Within r²SCAN, GaYb2 (space group Pnma) is found to have a mean atomic volume of 26 A^3/atom.

Within PBEsol, Zr4Cs3Se8 (space group R3m) is found to have a mean atomic volume of 28 A^3/atom.

Within r²SCAN+U, chromium vanadate (space group Cmmm) is found to have a mean atomic volume of 10 A^3/atom. In the lab, CrVO4 (Cmcm) shows a volume of 11.38 Å³/atom (diffraction).

Tl3RhSr (space group Pm-3m) was studied in r²SCAN, where its mean atomic volume equals 29 A^3/atom.

Within r²SCAN, Ag6PdNa (space group Fm-3m) is found to have a mean atomic volume of 17 A^3/atom.

KLiBr2 (space group Cmc21) was studied in r²SCAN, where its mean atomic volume equals 29 A^3/atom.

KCa4B3O9 (space group Amm2) was studied in r²SCAN, where its mean atomic volume equals 12 A^3/atom. In experiments on KCa4B3O9 (Ama2), the volume is 11.73 Å³/atom (296 K, diffraction).

Within r²SCAN+rVV10, LaPt2Al3 (space group P6/mmm) is found to have a mean atomic volume of 18 A^3/atom.

ordered Zr0.5Ti0.5Se2 (space group P2/m) was studied in r²SCAN+D4, where its mean atomic volume equals 24 A^3/atom. Experimentally, Zr0.5Ti0.5Se2 (P2/m) has a volume of 23.13 Å³/atom (diffraction).

NH4In2I3 (space group Cmm2) was studied in r²SCAN+rVV10, where its mean atomic volume equals 23 A^3/atom.

Within r²SCAN, double perovskite ScNaCs2F6 is found to have a mean atomic volume of 17 A^3/atom.

Within r²SCAN, Au3Cd (space group I4/mmm) is found to have a mean atomic volume of 18 A^3/atom. In the lab, Au3Cd (P4/mmm) shows a volume of 17.46 Å³/atom (diffraction).

barium nitride (space group R-3c) was studied in r²SCAN+rVV10, where its mean atomic volume equals 26 A^3/atom.

Within optB86b-vdW, PdHg2F4 (space group Immm) is found to have a mean atomic volume of 18 A^3/atom.

PtSi2As2 (space group Cc) was studied in r²SCAN, where its mean atomic volume equals 19 A^3/atom.

Mg2Li5N3 (space group R-3m) was studied in r²SCAN, where its mean atomic volume equals 10 A^3/atom.